Computed values

| Crystal | Symmetry | System | Theory | ΔH_f [eV per atom] | expt. |
|---|---|---|---|---|---|
| NiCr2GeO6 | #146 | - | r2SCAN meta-GGA | -2.0 | - |
| Ta4VSi3 | #140 | no spin | DFT (PBE) | -0.6 | - |
| Tl2ReI6 | #225 | - | r2SCAN meta-GGA | -0.4 | - |
| Cs3CoFeO5 | #40 | - | r2SCAN+U | -1.5 | - |
| Dy2O2Te (dysprosium oxytelluride) | #139 | - | DFT (PBE) | -3.0 | - |
| Sr6N3ICl2 | #164 | - | r2SCAN meta-GGA | -1.6 | - |
| KMnO2 | #26 | - | r2SCAN meta-GGA | -2.0 | - |
| NaFeCoAs2 | #129 | - | r2SCAN meta-GGA | -0.2 | - |
| Be2(HPO3)(H2PO2)2·H2O | #1 | - | DFT (PBE) | -1.5 | - |
| RbF·2H2O | #99 | - | r2SCAN+rVV10 | -1.5 | - |
| perovskite potassium nickel trifluoride | #221 | - | r2SCAN meta-GGA | -2.6 | - |
| anti-Ruddlesden-Popper Sr4P2O | - | - | DFT (PBE) | -1.6 | - |
| RuTcBr6 | #162 | - | r2SCAN+rVV10 | -0.5 | - |
| CoSe (cobalt(II) selenide) | #194 | - | DFT (PBEsol) | -0.2 | formation enthalpy -14.6 kcal/mol (298 K) |
| HgSe (mercury selenide) | #86 | - | r2SCAN+rVV10 | -0.2 | HgSe (sphalerite, F-43m): formation enthalpy -58.6 kJ/mol, or -0.304 eV/atom |
| ZnFe2TcO6 | #146 | - | r2SCAN meta-GGA | -1.6 | - |
| NbFeP | #62 | - | DFT (PBE) | -0.9 | - |
| CaHgO2 | #166 | - | r2SCAN+rVV10 | -2.0 | - |
| YMgB8 | #65 | - | r2SCAN meta-GGA | -0.4 | - |
| CeRuAl | P-62m | - | r2SCAN meta-GGA | -0.6 | - |
| LiMnO2 (lithium manganese(III) oxide) | #166 | - | DFT (PBE) | -1.8 | LiMnO2 (Pmmn): formation enthalpy -839.4 kJ/mol (powder, 300 K) |
| Li2YbSn | #225 | - | r2SCAN meta-GGA | -0.5 | - |
| Re3Te2S2Cl | P-1 | - | r2SCAN+rVV10 | -0.5 | - |
| LiH4BO4 | C2 | - | r2SCAN+rVV10 | -1.7 | LiH4BO4 (Pbca): formation enthalpy -1627.5 kJ/mol, or -1.6867 eV/atom |
| TiMo | Cmme | - | r2SCAN+rVV10 | 0.0 | - |
| Tl2CO3·H2O | C2 | - | r2SCAN meta-GGA | -1.1 | - |
| Eu3Cu2Be2P4 | #164 | - | r2SCAN meta-GGA | -0.9 | - |
| TmMgAg2Al2 | #20 | - | r2SCAN meta-GGA | -0.3 | - |
| ZnGeF6 (zinc hexafluorogermanate) | #148 | - | HSE06 hybrid DFT | -2.6 | - |
| RbNiMoF6 | #216 | - | r2SCAN meta-GGA | -2.6 | - |
| C4O2S4 | #14 | - | r2SCAN+D4 | -0.1 | - |
| K4BaU3O12 | #229 | - | r2SCAN+rVV10 | -3.0 | - |